rocksalt GdAs
functional: revPBE+D3
a-axis length: 5.781 Å
observed: a = 5.854 Å

B19 MoPt
functional: optB86b-vdW
a-axis length: 4.481 Å
lattice parameter b: 2.737 Å
c-axis lattice parameter: 4.942 Å
observed: a = 4.475, b = 2.729, c = 4.914 Å (on the paper's own axes)

BaMgF4 (space group Cmc2_1)
functional: r2SCAN+rVV10
a-axis length: 4.119 Å
lattice parameter b: 14.309 Å
c-axis lattice parameter: 5.776 Å
observed: a = 4.126, b = 14.518, c = 5.821 Å (orthorhombic BaZnF4 type, single crystal, Cmc21 setting, single-crystal diffraction data from literature, on the paper's own axes)

TiAu2 (space group I4/mmm)
functional: r2SCAN+rVV10
a-axis length: 3.418 Å
c-axis lattice parameter: 8.551 Å
observed: a = 3.419 Å

CeRhIn5 (space group P4/mmm)
functional: r2SCAN+D4
a-axis length: 4.668 Å
c-axis lattice parameter: 7.503 Å
observed: a = 4.652, c = 7.542 Å (x-ray diffraction)

paraelectric SbSI (space group Pnma)
functional: revPBE+D3
a-axis length: 8.305 Å
lattice parameter b: 4.046 Å
c-axis lattice parameter: 9.915 Å
observed: a = 8.533, b = 4.104, c = 10.142 Å (powder, 300 K, synchrotron XRD, on the paper's own axes)

alpha-Sr3(PO4)2 (space group R-3m)
functional: RPBE
a-axis length: 5.542 Å
c-axis lattice parameter: 20.370 Å
observed: a = 5.378, c = 19.754 Å (diffraction)

olivine-type Tm2ZnS4
functional: DFT-PBE
a-axis length: 13.394 Å
lattice parameter b: 7.799 Å
c-axis lattice parameter: 6.292 Å
observed: a = 13.308, b = 7.769, c = 6.285 Å (diffraction, on the paper's own axes)

demicheleite-(I) (BiSI)
functional: optB88-vdW
a-axis length: 8.615 Å
lattice parameter b: 4.197 Å
c-axis lattice parameter: 10.493 Å
observed: a = 8.516, b = 4.176, c = 10.264 Å (powder, 300 K, synchrotron XRD, on the paper's own axes)

half-Heusler HfPdSn (space group F-43m)
functional: OFR2
a-axis length: 6.286 Å
observed: a = 6.299 Å (diffraction)

KSi2P3 (space group C2/c)
functional: RPBE
a-axis length: 10.312 Å
lattice parameter b: 10.312 Å
c-axis lattice parameter: 21.776 Å
β angle: 96.81 deg

ZrGeTe4 (space group Cmc2_1)
functional: SCAN
a-axis length: 4.016 Å
lattice parameter b: 16.545 Å
c-axis lattice parameter: 11.077 Å
observed: a = 3.979, b = 15.93, c = 10.996 Å (150 K, diffraction, on the paper's own axes)

X2-Y2SiO5 (space group C2/c)
functional: RPBE
a-axis length: 14.589 Å
lattice parameter b: 6.886 Å
c-axis lattice parameter: 10.660 Å
β angle: 121.95 deg
observed: a = 14.406, b = 6.728, c = 10.421 Å (diffraction, on the paper's own axes)

Heusler Ni2NbSn
functional: vdW-DF-cx
a-axis length: 6.130 Å
observed: a = 6.179 Å (diffraction)

pyrochlore La2Hf2O7 (space group Fd-3m)
functional: DFT (LDA)
a-axis length: 10.621 Å
observed: a = 10.792 Å (polycrystal, 295 K, synchrotron X-ray diffraction)

spinel CdCr2O4 (space group Fd-3m)
functional: B3LYP
a-axis length: 8.679 Å
observed: a = 8.567 Å (spinel)

cubic Laves phase HfZn2
functional: LAK
a-axis length: 7.399 Å
observed: a = 7.32 Å (diffraction)

B2 YAg
functional: LAK
a-axis length: 3.709 Å
observed: a = 3.61 Å (diffraction)

tetragonal AgGaS2
functional: revPBE
a-axis length: 5.844 Å
c-axis lattice parameter: 10.689 Å
observed: a = 5.755, c = 10.28 Å (chalcopyrite, 298 K)

CuAs2O4 (space group P4_2/mbc)
functional: vdW-DF-cx
a-axis length: 8.617 Å
c-axis lattice parameter: 5.561 Å
observed: a = 8.57 Å (trippkeite, X-ray powder diffraction)

Bi2Mo2O9 (space group P21/c)
functional: SCAN
a-axis length: 11.847 Å
lattice parameter b: 10.820 Å
c-axis lattice parameter: 16.776 Å
β angle: 134.58 deg

wulfenite (PbMoO4) (space group I4_1/a)
functional: revPBE+D3
remark: D3 may have made this false
a-axis length: 5.471 Å
c-axis lattice parameter: 12.229 Å
observed: a = 5.42, c = 12.1 Å (wulfenite)

URu2Si2 (space group I4/mmm)
functional: vdW-DF2
a-axis length: 4.277 Å
c-axis lattice parameter: 9.785 Å
observed: a = 4.124, c = 9.582 Å (diffraction)

CrB (space group Cmcm)
functional: RPBE
a-axis length: 2.944 Å
lattice parameter b: 7.880 Å
c-axis lattice parameter: 2.931 Å
observed: a = 2.978, b = 7.87, c = 2.935 Å (on the paper's own axes)